Volume: calculated and measured

PbTiO3 (P4mm): experiment: 12.62 Å³/atom (298 K, diffraction); 12.63 Å³/atom (diffraction) | calculated: r2SCAN 12.9 Å³/atom; LDA 12.04 Å³/atom; PBEsol 12.53 Å³/atom
C4H6NiS6 (P21/c): experiment: 15.35 Å³/atom (297 K, diffraction) | calculated: r²SCAN+rVV10 14.41 Å³/atom
C3HO6Tb (Pnma): experiment: 11.16 Å³/atom (296 K, diffraction) | calculated: r²SCAN+rVV10 10.91 Å³/atom
Na3AlTe3 (P21/c): experiment: 31.50 Å³/atom (diffraction) | calculated: r2SCAN 31.23 Å³/atom; r²SCAN+rVV10 30.55 Å³/atom